Simulation summary

r²SCAN gives monoclinic Zr-Fe-Ni compound Zr2Fe2Ni5 (space group C2/m, monoclinic) a magnetic moment per atom of 0.7 μB per atom.
QSGW predicts that monoclinic titanium trisulfide (TiS3) (space group P2_1/m, monoclinic) has a calculated Eg of 1.2 eV. Experimentally, it has a band gap of 0.9 eV (77 K, photocurrent spectroscopy).
PBEsol gives alpha-ThSi2-type lanthanum disilicide (space group I4_1/amd, tetragonal) a mass per unit volume of 5.14 g/cc, an energy above the convex hull of competing phases of -26 meV atom⁻¹ and a density of states at the Fermi level of 0.55 per eV per atom. When it is measured, the density is 5 g/cm³ (tetragonal, ThSi2 type).
r²SCAN+rVV10 gives the (1 0 5) surface plane of orthorhombic scandium zirconium nitride (Sc2ZrN) (space group Immm, orthorhombic) a WF of 3.0 eV.
r²SCAN+rVV10 predicts that hexagonal trititanium aluminide (Ti3Al) (space group P6_3/mmc, hexagonal) has a shear elastic modulus of 66 GPa and a modulus of elasticity in tension of 167 GPa. As measured, Ti3Al (P63/mmc) has a shear modulus of 59 GPa and a Young's modulus of 145 GPa (polycrystal, 298 K, stoichiometric binary).
r²SCAN gives the B2 TiRu(2 2 1) surface a WF of 3.9 eV.
r²SCAN+rVV10 gives Cs2GaF5 (space group P4/mmm) a volume of 21 Å3/atom.
r²SCAN+rVV10, against HSE06's band edges gives the Bi_{S} defect in 1T-zirconium disulfide (space group P-3m1, trigonal) a donor transition level below the conduction band minimum of 0.52 eV, an acceptor ionization energy of 1.22 eV and a deepest defect energy level (above the VBM or below the CBM, whichever is closer) of 0.76 eV.
r²SCAN gives Cu (space group Pm-3m) (no spin) a volume of 12 Å3/atom. In the lab, Cu (Fm-3m) shows a volume of 11.58 Å³/atom (diffraction).
r²SCAN gives a dilute Sc dopant in rhombohedral ordered W0.875Mo0.125 (space group R-3m, rhombohedral) a dilute heat of solution of Sc of 0.23 eV, a Sc solution enthalpy at saturation of 0.23 eV and a volume change per Sc solute atom of 2.8 Å3.
derived from HSE06, and from the study of self-trapping (r²SCAN, with the carrier's self-interaction removed), with any spin-orbit correction gives Aurivillius-phase strontium bismuth tantalate (space group Cmc2_1, orthorhombic) a calculated energy gap, corrected for any spin-orbit coupling, minus the depth of the self-trapped hole (STH) state measured from the VBM of 1.97 eV.
HSE06, as a correction to r²SCAN+rVV10 predicts that the (1 0 0) surface plane of tetragonal cesium sodium telluride (CsNaTe) (space group P4/nmm, tetragonal) has an E_vac − E_VBM (HSE06) of 4.21 eV and an electron affinity χ calculated with HSE06 of 1.11 eV.
r²SCAN predicts that CuIn2PS2 (space group I-4m2) has a mass per unit volume of 4.74 g/cc, an energy above the convex hull of competing phases of 16 meV atom⁻¹ and a cohesive energy Ec of 3.53 eV/atom.
r²SCAN gives orthorhombic ε-gallium(III) oxide a bulk modulus of 201 GPa. Experiment gives Ga2O3 (C2/m) a bulk modulus of 182.6 GPa (single crystal, resonant ultrasound spectroscopy).
r²SCAN gives cubic rhodium triarsenide (RhAs3) (space group Im-3, cubic) a bulk modulus of 128 GPa. Experiment gives it a bulk modulus of 130 GPa (skutterudite).
r²SCAN gives the (100) surface of ZrNi4In (space group F-43m) a r2SCAN E_ads(NH3, molecular) of -1.23 eV.
r²SCAN+rVV10 predicts that chalcopyrite BeSnAs2 (space group I-42d) has a splitting between the lowest and next conduction bands at the conduction band minimum of 0.59 eV, a closest approach in energy of the top valence band to the next lower band around the VBM of 0.00 eV, an effective hole mass mh* along the direction of smallest mass of 0.30 m₀, a highest hole effective mass in any crystal direction of 0.36 m₀, a magnitude of the exchange splitting of the valence band edge of 0.00 eV and a separation ΔE between the top valence band and the next lower band at the hole band edge of 0.00 eV.
r²SCAN gives the (11-20) surface of Mn3WO6 (space group R-3) a γ_surf of 0.8 J m-2.
DD-RSH-CAM, as a correction to r²SCAN+rVV10 gives the (1 1 0) surface plane of monoclinic potassium sodium titanium oxide (KNaTiO3) (space group C2/c, monoclinic) an ionization energy (IE) calculated with the DD-RSH-CAM hybrid functional of 6.22 eV and an EA (DD-RSH-CAM) of -1.67 eV.
r²SCAN+rVV10 predicts that YPd5Sn (space group P4/mmm) has a volume of 18 Å3/atom.
HSE06 predicts that tetragonal CrGeO4 (space group I4_1md, tetragonal) has a heat of formation of -1.8 eV/atom.
r²SCAN+U predicts that GdMoO4F (space group P21/c) has a mass per unit volume of 5.51 g/cc and an energy above the convex hull of competing phases of -4 meV atom⁻¹.
r²SCAN+U, at the ground state's structure predicts that Y(SeO3)F (space group P21/c) has an estimated energy separation from the Ce³⁺ 5d state to the conduction band minimum of 0.34 eV.
HSE06 predicts that orthorhombic ordered Ga0.5Al0.5Cl2 (space group Pnna, orthorhombic) has a calculated Eg of 5.2 eV.